First-principles data

NaMnO2 (P-1) by r2SCAN meta-GGA -> calculated maximum gap around the Fermi energy 1.998 eV, calculated E<sub>gap</sub> (HOMO-LUMO) 1.998 eV
Al<sub>6</sub>As<sub>4</sub>SbP (#21), Te substituting for As (TeAs) (site 2 of 2), with 6.25% tellurium by r2SCAN+D3(BJ) -> calculated maximum gap around the Fermi energy 1.467 eV, calculated E<sub>gap</sub> (HOMO-LUMO) 0.000 eV
Hf3ZrO8 (Amm2), Y substituting for Hf (site 1 of 2), 1 in 6 by DFT (PBE) -> calculated maximum gap around the Fermi energy 4.314 eV, calculated E<sub>gap</sub> (HOMO-LUMO) 0.000 eV
HfGeO<sub>4</sub> (#65), neutral antisite Ge on the Hf sublattice (GeHf), 24-atom host supercell by DFT (PBE) -> calculated maximum gap around the Fermi energy 1.408 eV, calculated E<sub>gap</sub> (HOMO-LUMO) 1.408 eV
ScInN2 (P2/m) by HSE06 hybrid DFT -> calculated maximum gap around the Fermi energy 2.753 eV, calculated E<sub>gap</sub> (HOMO-LUMO) 2.753 eV
lithium niobium oxide LiNbO<sub>2</sub> (#63), N substituting for O (NO), 6.25% N doping, -1% biaxial strain in the (11-20) plane by DFT (PBE) (remark: doubtful) -> calculated maximum gap around the Fermi energy 1.171 eV
Al<sub>6</sub>P<sub>2</sub>AsSb<sub>3</sub> (#25), Cd substituting for Al (CdAl) (site 5 of 6), on 1 of 24 sublattice sites by r2SCAN meta-GGA (remark: doubtful) -> calculated maximum gap around the Fermi energy 0.817 eV
magnesium manganese telluride Mg<sub>3</sub>MnTe<sub>4</sub> (#115) by HSE06 hybrid DFT -> calculated maximum gap around the Fermi energy 3.152 eV, calculated E<sub>gap</sub> (HOMO-LUMO) 3.152 eV, largest on-site spin moment 4.325 μ_B
Al<sub>3</sub>InPAs<sub>3</sub> (#6), neutral antisite In on the Al sublattice (InAl) (next to 4 As), 32-atom host supercell by r2SCAN meta-GGA -> calculated maximum gap around the Fermi energy 1.726 eV, calculated E<sub>gap</sub> (HOMO-LUMO) 1.726 eV
lead zirconium titanium oxide Pb<sub>2</sub>ZrTiO<sub>6</sub> (#38), neutral vacancy on the O sublattice (VO) (next to 1 Ti and 1 Zr), 30-atom host supercell by WC -> calculated maximum gap around the Fermi energy 1.181 eV, calculated E<sub>gap</sub> (HOMO-LUMO) 0.900 eV
gallium aluminum nitride GaAl<sub>3</sub>N<sub>4</sub> (#166), neutral interstitial O atom (O<sub>i</sub>), 32-atom host supercell by revPBE -> calculated maximum gap around the Fermi energy 3.029 eV, calculated E<sub>gap</sub> (HOMO-LUMO) 3.029 eV; vs measured: Al0.75Ga0.25N (alloy, wurtzite, P63mc): band gap = 5.25 eV (film, 300 K, deep-UV photoluminescence)
Li<sub>3</sub>PS<sub>4</sub> (#121), neutral vacancy on the S sublattice (VS), 32-atom host supercell by DFT-LDA -> calculated maximum gap around the Fermi energy 2.325 eV, calculated E<sub>gap</sub> (HOMO-LUMO) 2.325 eV